When AuCu3Sn4 (space group C2) (biaxial ε∥ = +1%, (001) plane) is calculated with r2SCAN, the a-axis length is 11.21 Å, the unit cell dimension b is 7.368 Å, the cell length c is 8.337 Å, the ρ is 8.992 g/cm³, the avg. NN distance rNN is 2.618 Å and the shortest Au nearest-neighbour distance is 2.642 Å.
We ran revPBE on BrCrMgP (space group Pmm2) (+3% shear, axes [010] and [001]) and found that its net spin moment is 1.00 Bohr magnetons per atom.
We ran MACE-MPA-0 (machine-learned potential) on CdN2Sn (space group R3m) and found that its lowest ω_opt(Γ) (< 0 if imaginary) is 67.86 cm⁻¹.
We ran PET-OMAD-S (machine-learned potential) on AlCu (space group P-6m2) and found that its lowest ω_opt(Γ) (< 0 if imaginary) is 166.7 cm⁻¹.
We ran PET-OMat-S (machine-learned potential) on MnB2 (space group P6/mmm) and found that its volume is 7.5 Å3/atom. In experiments on it, the volume is 7.92 Å³/atom (diffraction).
We ran LDA on CoCuAl5 (space group Cm) (+2.4% uniaxial strain along [010]) and found that its average DOS within approximately ±0.2 eV of the Fermi level is 0.369 states/eV per atom, its E_strain is 4.882 meV/atom and its applied uniaxial stress (σ > 0 for tension) is 4.507 GPa.
We ran rSCAN on BaPb (space group Cmcm) (biaxial ε∥ = -1.6%, (001) plane) (remark: doubtful) and found that its average DOS within approximately ±0.2 eV of the Fermi level is 0.334 states/eV per atom.
We ran PET-OMat-S (machine-learned potential) on MnO3Sr (space group P63/mmc) (lattice fixed to that of BaMnO3) (remark: without LO-TO splitting) and found that its highest Γ-point phonon frequency is 629 cm⁻¹. Measurements on unstrained MnO3Sr (Pm-3m) find a highest zone-centre phonon of 508 cm⁻¹ (polycrystal, 95.8% dense, 80 K, Raman).
When Cs5RbBr6 (space group P2/m) (on the lattice of Cs5RbI6) is calculated with AM05, the electron effective mass is 0.37 m_e.
When AuMn2 (space group Cmcm) is calculated with WC (remark: doubtful: it includes the strain energy of another functional's geometry), the formation energy per atom is 0.13 eV per atom.
When GaB4N5 (space group R3m) (+1% biaxial strain in the (10-10) plane) is calculated with PBEsol, the volume is 7.0 Å3/atom.
We ran PBE on ordered Na0.75Rb0.25F (space group Cmmm) (Imma-ordered, unlike-pair fraction 42%) and found that its volume is 15.7 Å3/atom.